{"compound": "tetragonal Ga2PSb", "space_group": "#115", "method": "HSEsol", "calculated minimum direct band gap [eV]": 0.646}
{"compound": "orthorhombic Cs2Sn2Cl3Br3", "space_group": "#25", "system": "(001) biaxial strain, ε = +2.4%", "method": "PET-OMAD-S (machine-learned potential)", "average volume per atom [A^3/atom]": 36.7}
{"compound": "trigonal WMoS3Se", "space_group": "#156", "system": "(0001) biaxial strain, ε = -1.5%", "method": "GFN1-xTB (tight binding)", "remark": "doubtful: it relaxed to a cell whose proportions differ from the given one's by over 8%", "energy difference ΔE with respect to the unstrained lattice [meV/atom]": 5.228, "average in-plane normal stress (+ tensile, − compressive) [GPa]": -3.226}
{"compound": "VZn3", "space_group": "Pm-3m", "experimental value": "volume = 14.24 Å³/atom (diffraction)", "method": "SevenNet-0 (machine-learned potential)", "average volume per atom [A^3/atom]": 14.1}